Formula; Space group; Case; Theory; Remark; Highest phonon wavenumber at q = 0 (without LO–TO splitting) [cm^-1]; experiment
monoclinic TaNSe; P2_1/c; -; DFT-LDA; without LO-TO splitting; 736; -
cubic Sc3InN4; Pm-3m; external pressure of 10 GPa; MACE-MPA-0 (machine-learned potential); without LO-TO splitting; 530; -
trigonal Hg2Cd2S3Se; P3m1; -; GGA-PBEsol; without LO-TO splitting; 282; -
trigonal Al4Se3S; P3m1; ε_biax = +3% in the (0001) plane; PBE+D3(BJ); without LO-TO splitting; 455; -
hcp Au; P63/mmc; +1% biaxial strain in the (11-20) plane; SevenNet-l3i5 (machine-learned potential); without LO-TO splitting; 102; -
trigonal HgCdSeTe; P3m1; -; r²SCAN; without LO-TO splitting; 159; -
tetragonal AgO; P4_2/mmc; ε_biax = -0.8% in the (001) plane; GGA-PBE; without LO-TO splitting; 449; -
orthorhombic Ge5Si; Imm2; -; DFT-LDA; without LO-TO splitting; 396; -
hexagonal HfCo6Ge3Si3; P-6m2; -; PET-OMat-S (machine-learned potential); without LO-TO splitting; 443; -
tetragonal BaCaHf2O6; P4/mmm; -; GGA-PBEsol; without LO-TO splitting; 816; -
MnCoNi2; C2/m; -; SevenNet-l3i5 (machine-learned potential); without LO-TO splitting; 317; -
B1 AgBr; -; ε_biax = +1% in the (111) plane, all other strains zero; GGA-PBEsol; without LO-TO splitting; 81; unstrained AgBr (Fm-3m): highest zone-centre phonon 85 cm⁻¹ (25 K, far-infrared reflection)
TaW5Mo2; Pm; -; MACE-MPA-0 (machine-learned potential); without LO-TO splitting; 234; -
hexagonal ScAl3C3; P6_3/mmc; ε_biax = +1.5% in the (0001) plane; PET-OMAD-S (machine-learned potential); without LO-TO splitting; 786; -
NaMgSb; P4/nmm; -1.2% biaxial strain in the (001) plane; SevenNet-l3i5 (machine-learned potential); without LO-TO splitting; 224; -
HfRh3; Pm-3m; at 20 GPa; PET-OMat-S (machine-learned potential); without LO-TO splitting; 245; -
ScCu2GaO4; P-3m1; at 6 GPa; GGA-PBEsol; without LO-TO splitting; 776; -
cubic Ag3Zn; Pm-3m; in the Pt3Zn lattice; PET-OMat-S (machine-learned potential); without LO-TO splitting; 215; -
monoclinic LiBi8InTe14; P2/m; -; GFN1-xTB (tight binding); without LO-TO splitting; 350; -
monoclinic Bi7As3; Cm; -; DFT-LDA; without LO-TO splitting; 216; -
orthorhombic MgCuO2; Pmn2_1; -; PET-OMat-S (machine-learned potential); without LO-TO splitting; 547; -
hexagonal LiAlPI; P6_3mc; -; PET-MAD-S 1.6 (machine-learned potential); without LO-TO splitting; 595; -
rhombohedral K2ClBr; R-3m; uniaxially strained by +3% along [11-20]; SevenNet-l3i5+D3(BJ) (machine-learned potential); without LO-TO splitting; 144; -
NbTe2; -; freestanding sheet; GGA-PBE; without LO-TO splitting; 243; -
HfO2; P21/c; on the lattice of TiO2; GGA-PBEsol; without LO-TO splitting; 861; unstrained HfO2 (monoclinic, P21/c): highest zone-centre phonon 774 cm⁻¹ (highest Raman-active mode, Raman spectroscopy)
tetragonal CsKHCl; P4mm; uniaxially strained by -1.2% along [001]; GGA-PBEsol; without LO-TO splitting; 522; -
KRbCo2F6; Fm-3m; -; PET-OMat-S (machine-learned potential); without LO-TO splitting; 480; -
AlCu; P-6m2; +0.8% biaxial strain in the (0001) plane; DFT-LDA; without LO-TO splitting; 320; -
orthorhombic Ga3PSb2; Imm2; in the Ga3AsSb2 lattice; GGA-PBE; without LO-TO splitting; 312; -
orthorhombic Al3PAs2; Imm2; uniaxially strained by +1% along [100]; GGA-PBE; without LO-TO splitting; 407; -
rhombohedral MgSnN2; R-3m; -; GGA-PBE; without LO-TO splitting; 724; -
hexagonal ThSi; P6_3/mmc; uniaxially strained by +1.5% along [0001]; PET-OMat-S (machine-learned potential); without LO-TO splitting; 254; -